Calculated properties

## hcp Mg in P63/mmc, No. 194, +1% (0001) biaxial strain
EAM (force field) results
average volume per atom: 23.4 Å^3/atom
experiment: unstrained Mg (P63/mmc): volume 23.79 Å³/atom (diffraction)

## C3Si2Ti in I-4m2, No. 119
DFT (PBEsol) results
lowest optical-branch frequency at the BZ center (negative for an imaginary mode): 209.4 cm^-1

## rocksalt FK, +2% (001) biaxial strain
PBEsol+D3 results
average volume per atom: 18.9 Å^3/atom
experiment: unstrained FK (Fm-3m): volume 19.11 Å³/atom (diffraction)

## Si2GeSn in P-4m2, +1% biaxial strain in the (001) plane
DFT (PBEsol) results
bulk elastic modulus: 66 GPa

## CSi in P3m1, No. 156, +2% [1-100] uniaxial strain
DFT (PBEsol) results
average volume per atom: 10.9 Å^3/atom
experiment: unstrained CSi (24-layer polytype, R3m): volume 10.37 Å³/atom (diffraction)

## rock-salt NaF in Fm-3m
DFT (PBE) results
bulk elastic modulus: 46 GPa
experiment: bulk modulus 48.5 GPa

## Al2BP3 in I-4m2, No. 119
r2SCAN meta-GGA results
CBM effective mass: 0.34 m0

## GeMgO2 in R-3m, No. 166
SevenNet-0 (machine-learned potential) results
Voigt–Reuss–Hill shear modulus: 41.66 GPa
isotropic Young's modulus in the Voigt–Reuss–Hill (VRH) scheme: 113.4 GPa
C11: 213.4 GPa
C12: 51.70 GPa
C13: 107.3 GPa
C33: 321.2 GPa